| compound | space group | case | method | remark | V/N [A^3/atom] | expt. |
|---|---|---|---|---|---|---|
| La3FeSb | #99 | - | PBEsol | - | 27.4 | - |
| Rb2AgRhH6 | #164 | (0001) plane strained biaxially by -3% | PET-MAD-S 1.6 (machine-learned potential) | - | 15.5 | - |
| Mg5Se3Te2 | #44 | - | MS0 | - | 29.2 | - |
| KAuF6 | #148 | - | vdW-DF-C09 | - | 14.1 | KAuF6 (R-3m): volume = 14.83 Å³/atom (diffraction) |
| RbAlSi | #187 | - | SOGGA11-X | - | 29.9 | - |
| AlSn3Cu2 | #42 | -2.4% strain applied along the [010] axis | BEEF-vdW | - | 20.1 | - |
| Y2O3 | #167 | - | MACE-MPA-0 (machine-learned potential) | - | 14.9 | Y2O3 (Ia-3): volume = 14.87 Å³/atom (diffraction) |
| LaInGaAl2 | #63 | - | HSE12s | - | 22.4 | - |
| Y2AuZnSi2 | #187 | - | SevenNet-0 (machine-learned potential) | - | 20.4 | - |
| ScAlN2 | C2/m | - | PET-OMAD-S (machine-learned potential) | - | 9.8 | - |
| Si5CGe4 | #119 | - | HSE06 | - | 18.7 | - |
| ThCr2Si2-type GdIr2Si2 | - | (001) plane strained biaxially by -1% | r2SCAN | - | 16.3 | - |
| Ti2IrPtGe2 | P-4m2 | - | r2SCAN | - | 17.5 | - |
| NiGe | #129 | (110) plane strained biaxially by -1.5% | HSE06 | - | 12.6 | unstrained NiGe (Pnma): volume = 13.40 Å³/atom (diffraction) |
| InGa2Zn | #47 | - | SevenNet-l3i5 (machine-learned potential) | doubtful: it relaxed to a cell whose proportions differ from the given one's by over 8% | 20.3 | - |
| K2YO6I | Fm-3m | - | rVV10 | - | 14.4 | - |
| MgSiO3 post-perovskite | - | - | WC | - | 8.3 | MgSiO3 (Pbca): volume = 10.41 Å³/atom (diffraction) |
| Zr2Mo3Al | R-3m | - | BEEF-vdW | - | 18.1 | - |
| BaSrPd2As2 | #164 | - | SCAN+rVV10 | - | 24.4 | - |
| In3Al2N3As2 | #160 | - | r²SCAN+D3(BJ) | - | 17.8 | - |
| LaAuSn | #186 | (0001) plane strained biaxially by -2% | PBEsol | - | 24.9 | - |
| Sc2SeS | #160 | - | HSE06 | - | 18.8 | - |
| CaMg3Se4 | #8 | - | r2SCAN | - | 28.4 | - |
| WVSi4 | #129 | - | PET-OMat-S (machine-learned potential) | - | 13.3 | - |